crystal; space group; functional; cell volume per atom [Å3/atom]; experiment
BaSb2O6; P-31m; hybrid DFT (HSE06); 15.8; volume 15.59 Å³/atom (294 K, diffraction)
ThY3; Pm-3m; DFT (r2SCAN); 32.8; -